Computed values

Ti₃C₂N (P3̄m1), uniaxial strain ε = +2.4% along [11̄00] by r2SCAN => volume 10 Å³ per atom
ScZrRuRh (P4mm) by vdW-DF3-opt2 => volume 17 Å³ per atom
ZrNbSe₄ (P2/m) by rVV10 => volume 24 Å³ per atom
BaEu4Ca (P4/mmm) by SevenNet-l3i5 (machine-learned potential) => volume 47 Å³ per atom
Ra₂PdO₃ (Immm) by PET-MAD-S 1.6 (machine-learned potential) => volume 19 Å³ per atom
ordered AlTeBr₀.₂₅Cl₀.₂₅I₀.₅ (P1) by vdW-DF3-opt1 => volume 34 Å³ per atom
GeSiC (P3m1), P = 3 GPa by GFN1-xTB (tight binding) => volume 15 Å³ per atom
ScAl3N4 (P3m1), +0.5% biaxial strain in the (0001) plane by r2SCAN+rVV10 => volume 11 Å³ per atom
ordered AlP₀.₅As₀.₃₇₅Sb₀.₁₂₅ (P3m1), uniaxial strain ε = -0.75% along [112̄0] by r2SCAN => volume 22 Å³ per atom
ordered Cs₀.₅K₂.₅Bi (P3m1) by PBEsol => volume 46 Å³ per atom
C₂GeSi₂ (R3̄m) by PET-OMAD-S (machine-learned potential) => volume 13 Å³ per atom
Mg4ZnO5 (Immm), -1% biaxial strain in the (010) plane by PET-OMat-S (machine-learned potential) => volume 10 Å³ per atom
CaCdSe₂ (R3̄m) by r2SCAN => volume 25 Å³ per atom
ordered ScZr₀.₅Ti₀.₅Ag₄ (I4/mmm) by r2SCAN => volume 18 Å³ per atom
BAs (P6₃/mmc) by r2SCAN => volume 12 Å³ per atom [experiment: BAs (F-43m): volume = 13.63 Å³/atom (diffraction)]
Pd₂In₃ (P3̄m1), ε_biax = -0.8% in the (0001) plane by r2SCAN => volume 20 Å³ per atom
WMo3 (Immm) by HSE06 => volume 16 Å³ per atom
Cs₃K₃Br₂ClI₃ (Cm) by r2SCAN => volume 46 Å³ per atom
InGaTe3 (Cmc21) by r2SCAN+D3(BJ) => volume 32 Å³ per atom
Zr₃SiSe (Cmcm), ε_biax = +2.4% in the (001) plane by r2SCAN => volume 21 Å³ per atom
VTa4MoC6 (P-3m1) by HSE06 => volume 10 Å³ per atom
Pt₂B (Pnnm) by optB88-vdW => volume 13 Å³ per atom
La₄Ir₄NiPd (C2/m) by SevenNet-0 (machine-learned potential) => volume 22 Å³ per atom
TaTiMo3 (I4mm) by HSE06 => volume 16 Å³ per atom